DFT results

* Nb1 O4 V1 (space group P2<sub>1</sub>), NSP calculation: r²SCAN (remark: doubtful: it includes the strain energy of another functional's geometry) energy relative to the solution obtained from ferromagnetic initial spins 825.0 meV per V atom
* C2 Na2 Pd1 (space group P-3m1), at 10 GPa: optB88-vdW electron band mass 0.18 mₑ
* Bi1 Br1 Cd2 (space group R-3m), at 2 GPa: GGA-PBE near-Fermi-level density of states (DOS, window half-width ≈ 0.2 eV) 0.327 states/eV per atom, avg. Fermi velocity v<sub>F</sub> 7.360 10⁵ m/s
* Hf1 N2 Zr1 (space group P4/mmm), at 3 GPa: GGA-PBEsol a 3.188 angstrom, c 4.504 angstrom, theoretical density 10.80 g/cm^3, ⟨d<sub>NN</sub>⟩ 2.252 angstrom, shortest Zr nearest-neighbour distance 2.252 angstrom, maximum first-shell bond length around zirconium 2.254 angstrom
* Pb2 S1 Se1 (space group P-1), ordered variant in P-1: GGA-PBE (remark: doubtful: it includes the strain energy of another functional's geometry) ΔE<sub>f</sub> -0.52 eV atom⁻¹
* Fe7 Nb4 Ti2 (space group R-3m): GGA-PBE total magnetic moment per atom 0.66 Bohr magnetons per atom
* O4 Si1 Sn1 (space group P2), +1.5% strain applied along the [010] axis: GGA-PBEsol mean atomic volume 15.0 Å³/atom
* Ga1 O6 Pb2 Sb1 (space group P4/mmm), +0.75% strain applied along the [110] axis: SevenNet-l3i5 (machine-learned potential) strain energy 0.512 meV/atom, uniaxial stress (+ tensile, − compressive) 1.689 GPa
* Cr3 Mo4 N8 Ti1 (space group P3m1), (0001) plane strained biaxially by -1.5%: MACE-MPA-0 (machine-learned potential) strain energy 8.979 meV/atom, direction-averaged in-plane stress σ<sub>ip</sub> (positive for tension) -10.54 GPa
* CrPS<sub>4</sub> (chromium thiophosphate) (space group C2/m): rVV10 a 10.98 angstrom, b lattice parameter 7.334 angstrom, c 6.119 angstrom, theoretical density 2.847 g/cm^3, ⟨d<sub>NN</sub>⟩ 2.131 angstrom, β angle of the conventional unit cell 92.11 deg; vs expt.: a = 10.857, b = 7.248, c = 6.142 Å (powder X-ray diffraction, on the paper's own axes); CrPS4 (C2): density = 2.88 g/cm³ (directly measured density)
* Al1 Ga2 In3 P6 (space group P31m): PET-OMat-S (machine-learned potential) ΔE<sub>f</sub> -0.33 eV atom⁻¹
* B1 scandium antimonide: optB88-vdW elastic stiffness constant C<sub>44</sub> 26.56 GPa
* Ni1 Pd1 Si1 (space group P-62m): GGA-PBE ΔE<sub>f</sub> -0.61 eV atom⁻¹
* CsYCdSe3 (space group Cmcm), -2% biaxial strain in the (010) plane: AM05 mean atomic volume 30.9 Å³/atom; vs expt.: unstrained CsYCdSe3 (Cmcm): volume = 30.91 Å³/atom (153 K, diffraction)
* VReS4, sheet, -1% biaxial strain in its plane: BLYP ionization potential 5.41 eV
* Al1 As3 In3 P1 (space group Pm): PET-OMAD-S (machine-learned potential) (remark: without LO-TO splitting) highest optical phonon frequency at Γ 394 cm^-1
* Hf2 N5 Nb3 (space group R-3m): PET-OMat-S (machine-learned potential) elastic stiffness constant C<sub>44</sub> 164.6 GPa, Poisson's ratio (Hill) 0.338, longitudinal sound velocity v<sub>l</sub> (polycrystalline) 6.228 km/s, polycrystalline transverse sound velocity 3.078 km/s, elastic-constant Debye temperature T<sub>D</sub> 458.4 K
* Mo3 O12 W1, atomically thin sheet: GGA-PBE electron band mass 0.35 mₑ
* Cl6 Cs1 Ge2 Tl1 (space group P4/mmm): PW91 orientationally averaged effective hole mass (harmonic average) 0.063 mₑ
* Ge1 S2 Sc2 Te2 (space group R3m), at 1.5 GPa: DFT-LDA near-Fermi-level density of states (DOS, window half-width ≈ 0.2 eV) 0.916 states/eV per atom
* Cu1 Ga2 Zr1 (space group P4/nmm): PET-MAD-S 1.6 (machine-learned potential) (remark: without LO-TO splitting) highest optical phonon frequency at Γ 252 cm^-1
* 1T-platinum diselenide (space group P-3m1), (0001) plane strained biaxially by +3%: PBE+D3(BJ) a 3.885 angstrom, c 4.634 angstrom, theoretical density 9.679 g/cm^3, ⟨d<sub>NN</sub>⟩ 2.553 angstrom, shortest Se nearest-neighbour distance 2.553 angstrom, maximum first-shell bond length around selenium 2.553 angstrom; vs expt.: unstrained PtSe2 (CdI2 type, P-3m1): a = 3.73, c = 5.07 Å (X-ray diffraction); unstrained PtSe2 (P-3m1): density = 9.53 g/cm³
* ZrMoO6 (space group Pmm2), -2% biaxial strain in the (100) plane: GGA-PBEsol a 3.876 angstrom, b lattice parameter 7.614 angstrom, c 4.040 angstrom, theoretical density 3.944 g/cm^3, ⟨d<sub>NN</sub>⟩ 1.886 angstrom, shortest Mo nearest-neighbour distance 1.733 angstrom
* Ge1 S1 Se2 Sn2 (space group P3m1): r²SCAN+rVV10 bulk elastic modulus 38 GPa